DFT results

Crystal; Space group; Case; Method; Remark; Result; experimental value
Ti₃CN₂; C2/m; point defect Vac_Ti⁰ (site 1 of 2), 30-atom cell; DFT (r2SCAN); -; average DOS within approximately ±0.4 eV of the Fermi level 0.259 states/eV per atom; -
Ge₃Si₃N₈; R3̄m; point defect Vac_Ge⁰ (4-fold site), 28-atom cell, from the pure elements; DFT (PBE); doubtful: it includes the strain energy of another functional's geometry; formation enthalpy 7.6 eV; -
NbWSe4; P-3m1; Cr substituting for W, 1 in 6; GFN1-xTB (tight binding); doubtful: it relaxed to a cell whose proportions differ from the given one's by over 8%; average DOS within approximately ±0.4 eV of the Fermi level 0.623 states/eV per atom; -
tungsten disulphide; P6₃/mmc; sheet, 4 layers; PBE+SOC; -; ionization energy 5.1 eV; WS2 (R3m): ionisation energy = 5.74 eV (film, 1 layer)